indium(III) antimonide-I by r2SCAN+rVV10 -> volume per atom 34.7 A^3/atom; vs lab value: volume 33.85 Å³/atom (diffraction)
tetrafluorosilane [I-43m, No. 217] by r2SCAN+rVV10 -> volume per atom 14.4 A^3/atom; vs lab value: volume 15.83 Å³/atom (diffraction)